* RuNi$_3$Al$_4$ [Im-3m, #229]: PBEsol+DMFT largest paramagnetic-state d-shell local moment at long times 0.101 μ_B, largest instantaneous d-electron local moment 1.349 μ_B, quasiparticle mass enhancement 1.160
* Ti3Pt [Pm-3n], at 4.5 GPa: HSE06 volume 15 Å3/atom; vs measured: Ti3Pt (Pm-3n) at ambient pressure: volume 15.91 Å³/atom (diffraction)
* RbAg3Se2 [P-3m1]: PBEsol lowest zone-center optical phonon frequency (negative if imaginary) 46.49 cm^-1, mean electronic dielectric constant ε$_∞$ 5.629, mean phonon thermal conductivity κ$_{ph}$ at a temperature of 300 K 0.611 W/(m·K), lattice contribution to the thermal conductivity normal to the c axis at room temperature 0.788 W/(m·K), c-axis lattice thermal conductivity at room temperature 0.256 W/(m·K), mean phonon thermal conductivity κ$_{ph}$ at room temperature, excluding phonon-isotope scattering 0.612 W/(m·K)
* Mg$_3$ZnO$_4$ [Pmmm, #47], +2.4% biaxial strain in the (001) plane: r2SCANh theoretical smallest direct gap 4.988 eV
* Ca$_2$PtSn [P4/mmm, #123]: rev-vdW-DF2 (remark: doubtful: it includes the strain energy of another functional's geometry) heat of formation -0.8 eV/atom
* Gd2MnNi2 [Immm]: HSE06 (remark: doubtful: it relaxed to a cell whose proportions differ from the given one's by over 8%) heat of formation -0.3 eV/atom
* wurtzite-derived Mg$_2$PN$_3$, +1% uniaxial strain along [001], other dimensions held: SOGGA11-X theoretical smallest direct gap 8.021 eV
* KAlC$_2$O$_6$ [R-3, #148]: vdW-DF2 electron effective mass 1.21 mₑ
* Mg$_5$Pd [P-62m, #189]: LDA heat of formation -0.2 eV/atom
* In$_3$GaP$_3$As [Amm2, #38], +3% biaxial strain in the (001) plane: rev-vdW-DF2 (remark: doubtful: the gap is so narrow that the bands may be crossed or inverted) theoretical smallest direct gap 0.080 eV
* Ca$_2$RuZn$_3$ [R-3m, #166]: LDA density of states N(E) averaged over approximately E$_F$ ± 0.2 eV 0.553 states/eV per atom
* Sc$_4$In$_2$O [I4/mmm, #139]: LDA density of states N(E) averaged over approximately E$_F$ ± 0.2 eV 0.597 states/eV per atom